Computed values

## SiC in I-4, no. 82
vdW-DF results
computed band gap: 1.19 eV
experiment: SiC (4H polytype, P63mc): band gap 3.26 eV

## FePt2 in I41/amd, no. 141, moments aligned ferromagnetically
rMS-RPBEl results
computed band gap: 0.00 eV

## CdHgO2 in P4/nmm, no. 129
DFT-HSE06 results
computed band gap: 0.00 eV

## AsSe in P21/c, no. 14, -1% [010] uniaxial strain
HSE06+D3(BJ) results
computed band gap: 1.80 eV
experiment: unstrained AsSe (amorphous): optical gap 1.55 eV (298 K, glass; edge at 15% transmission, 0.178 cm thick (absorption about 8 cm-1), optical transmission)

## TiCrAs2 in Pmc21, no. 26
DFT-HSE06 results
computed band gap: 0.00 eV

## SO2 in Aea2, no. 41, -2% [010] uniaxial strain
evGW0@r²SCAN results
computed band gap: 7.42 eV

## Mg3Zn3S4Se2 in P3m1, no. 156, +2% [1-100] uniaxial strain
DFT-PBEsol results
computed band gap: 1.84 eV

## Li10SiP2Se12 in P42mc, +1% uniaxial strain along [100], other dimensions held
HISS results
computed band gap: 2.89 eV

## Mn3Pt5 in P2/m, no. 10
DFT-HSE06 results
computed band gap: 0.00 eV

## Cs2Rb2KCuP2 in R-3m, no. 166
DFT (LDA) results
computed band gap: 0.44 eV

## C7H8S in P21
HSE06+D3 results
computed band gap: 4.84 eV

## Fr2CuCl5 in P4/mmm, -1.5% biaxial strain in the (001) plane
DFT-HSE06 results
computed band gap: 0.00 eV

## Ca4ZnSe5 in R-3m, no. 166
DFT-HSE06 results
computed band gap: 2.93 eV

## Cd2FeHgTe4 in Pmm2, no. 25, +2.25% [010] uniaxial strain
DFT-HSE06 results
computed band gap: 1.43 eV

## MgCd3Zn2S6 in P3m1, no. 156, biaxially strained by -3% in the (11-20) plane
DFT-HSE06 results
computed band gap: 2.53 eV

## La3NbO7 in Cmcm
evGW0@r²SCAN results
computed band gap: 4.88 eV
experiment: La3NbO7 (phase not stated): band gap 3.9 eV (powder)

## NiSb4Te7 in P-3m1, no. 164
PBEsol+DMFT results
computed band gap: 0.00 eV

## C12H12Br4CuN2 in P-1, no. 2, biaxially strained by -0.8% in the (100) plane
HSE06+D3(BJ) results
remark: doubtful: a missing or small moment may come from starting with too little spin, or none
computed band gap: 0.00 eV

## MgAg2TiSe4 in I-4, no. 82
HSE12s results
computed band gap: 2.21 eV

## Ag3CuS2 in I41/a, no. 88, biaxially strained by +1.6% in the (001) plane
DFT-HSE06 results
computed band gap: 2.01 eV
experiment: Ag3CuS2 (I41/amd): optical gap 1.05 eV (at room temperature, by diffuse reflectance, on a powder)

## Ag2AsOF5 in Imm2
DD-PBE0 results
computed band gap: 5.72 eV

## Ge3P4 in P-43m
DFT-HSE06 results
computed band gap: 0.80 eV

## Pb2STe in Pmc21, no. 26
vdW-DF3-opt2 results
remark: doubtful: it relaxed to a cell whose proportions differ from the given one's by over 8%
computed band gap: 0.87 eV

## ScHfCoNi in F-43m, no. 216
DFT (LDA) results
computed band gap: 0.00 eV